Simulation summary

Experimentally, HfO2 (P21/c) has a volume of 11.53 Å³/atom (diffraction). DFT-LDA gives rutile HfO2 (P42/mnm) an atomic volume of 12.1 Å^3/atom.
RPBE predicts that Co2 Ni1 S2 Sn2 (C2/m) has a calculated band gap E<sub>g</sub> of 0.00 eV.
DFT-LDA predicts that Al3 In1 P4 (Pm) (at 0.5 GPa) (remark: doubtful) has a CBM effective mass of 0.31 mₑ.
LAK gives MgSnO2 (P21/m) (-0.5% uniaxial strain along [010]) a CBM effective mass of 0.66 mₑ.